Calculated properties

When orthorhombic Ni$_2$Pt$_2$Fe$_3$Mn (space group Pmmm, No. 47) is calculated with PET-OMat-S (machine-learned potential), the volume is 12.8 Å³/atom.

When cubic BeO (space group F-43m, No. 216) is calculated with r²SCAN, the volume is 6.9 Å³/atom. Measurements on BeO (P63mc) find a volume of 6.90 Å³/atom (diffraction).

When tetragonal TiSnBa$_2$O$_6$ (space group P4mm, No. 99) is calculated with SevenNet-l3i5 (machine-learned potential), the volume is 14.1 Å³/atom.

We ran r²SCAN on orthorhombic Zr$_2$BaSrO$_6$ (space group Amm2, No. 38) and found that its volume is 14.6 Å³/atom.

When PbSi2C2Sn (space group P3m1) is calculated with PBEsol, the volume is 16.5 Å³/atom.

We ran MACE-MPA-0 (machine-learned potential) on cubic perovskite PbRbBr$_3$ (pressurized to 6 GPa) and found that its volume is 34.7 Å³/atom.

When tetragonal PbSnO$_2$ (space group P4mm, No. 99) (biaxially strained by -4.5% in the (001) plane) is calculated with PBE+D3(BJ), the volume is 17.9 Å³/atom.

When monoclinic CuVCl$_2$F (space group C2/m, No. 12) (pressurized to 1.5 GPa) is calculated with BLYP, the volume is 18.7 Å³/atom.

When orthorhombic Ru$_3$WTi$_2$ (space group Cmmm, No. 65) (-1% uniaxial strain parallel to [100]) is calculated with PET-MAD-S 1.6 (machine-learned potential), the volume is 14.7 Å³/atom.

We ran GFN1-xTB (tight binding) on tetragonal Al$_4$PAs$_2$Sb (space group I-42m, No. 121) and found that its volume is 22.3 Å³/atom.

When chalcopyrite CdSiAs$_2$ (biaxially strained by +4.5% in the (001) plane) is calculated with PET-OMat-S+D3(BJ) (machine-learned potential), the volume is 24.3 Å³/atom.

When tetragonal MoWO$_6$ (space group P4mm, No. 99) (biaxially strained by -0.8% in the (001) plane) is calculated with PET-OMat-S (machine-learned potential), the volume is 14.2 Å³/atom.

When CrMoN2 (space group R-3m) is calculated with SevenNet-l3i5 (machine-learned potential) (remark: not the ground state; doubtful: it relaxed to a cell whose proportions differ from the given one's by over 8%), the volume is 9.3 Å³/atom.

When tetragonal Zr$_3$Hf$_2$N$_5$ (space group I4/mmm, No. 139) is calculated with SevenNet-0 (machine-learned potential), the volume is 12.1 Å³/atom.

We ran PBEsol on KNbO3 (space group Amm2) and found that its volume is 12.8 Å³/atom. Measurements on it find a volume of 12.94 Å³/atom (diffraction).

We ran PET-OMat-S (machine-learned potential) on Al$_2$MgO$_4$ spinel (biaxially strained by -0.5% in the (001) plane) and found that its volume is 9.7 Å³/atom. As measured, unstrained Al2MgO4 (Fd-3m) has a volume of 9.87 Å³/atom (diffraction).